First-principles data

Formula  Symmetry  Case  Theory  Remark  Result  experiment
SnHfO₄  P3̄m1  N_O (next to 3 Sn), 1-in-16 replacement  PBE+D3(BJ)  -  calculated largest energy gap near the Fermi level 1.262 eV; calculated E_LUMO − E_HOMO 0.863 eV  -
WMoS3Se  P3m1  -  PBE0@PBE  -  calculated largest energy gap near the Fermi level 1.895 eV; calculated E_LUMO − E_HOMO 1.895 eV  -
Zn₂CdO₃  P3m1  Sn_Cd, 1-in-4 replacement  HSE06@PBE  -  calculated largest energy gap near the Fermi level 1.037 eV; calculated E_LUMO − E_HOMO 1.037 eV  -
ScGa2AlO6  R3  Ge substituting for Al, 1 in 4  DFT (PBE)  -  calculated largest energy gap near the Fermi level 3.295 eV; calculated E_LUMO − E_HOMO 0.000 eV  -
TaAlBa₂O₆  Fm3̄m  Hf_Al, 1-in-4 replacement  HSE06+D3(BJ)  -  calculated largest energy gap near the Fermi level 4.658 eV; calculated E_LUMO − E_HOMO 0.000 eV  -
4H-ZnS  -  neutral Vac_S (site 1 of 2), supercell of 32 atoms  PBE+D3(BJ)  -  calculated largest energy gap near the Fermi level 1.755 eV; calculated E_LUMO − E_HOMO 1.755 eV  undoped ZnS (4H, P63mc): band gap = 3.85 eV
Sr8H8Br7Cl  C2/m  close pair  HSE06@PBE  -  calculated largest energy gap near the Fermi level 4.841 eV; calculated E_LUMO − E_HOMO 4.841 eV  -
rocksalt CsCl  -  neutral Vac_Cl, supercell of 32 atoms  DFT (PBE)  -  calculated largest energy gap near the Fermi level 4.091 eV; calculated E_LUMO − E_HOMO 0.055 eV  undoped CsCl (Pm-3m): band gap = 8.3 eV
CuAu-ordered In₀.₅Al₀.₅As  P4̄m2  at a (001) biaxial strain of +2%  DFT (LDA)  -  calculated largest energy gap near the Fermi level 0.570 eV; calculated E_LUMO − E_HOMO 0.570 eV  -
GeSc₂Te₄  I4̄m2  -  DFT (PBE)  -  calculated largest energy gap near the Fermi level 0.241 eV; calculated E_LUMO − E_HOMO 0.241 eV  -
tetragonal LiH₂N  -  neutral Vac_N, supercell of 32 atoms  hybrid DFT (HSE06)  -  calculated largest energy gap near the Fermi level 3.451 eV; calculated E_LUMO − E_HOMO 1.293 eV; net spin magnetic moment per cell 1 Bohr magnetons; max. atomic spin moment ms 0.070 Bohr magnetons  -
KCu3O2  R-3m  neutral Cu vacancy, 24-atom cell  DFT (PBEsol)  doubtful: the moment doesn't fit the electron count, so bands are partly filled on this k-mesh  calculated largest energy gap near the Fermi level 1.268 eV; calculated E_LUMO − E_HOMO 0.000 eV  -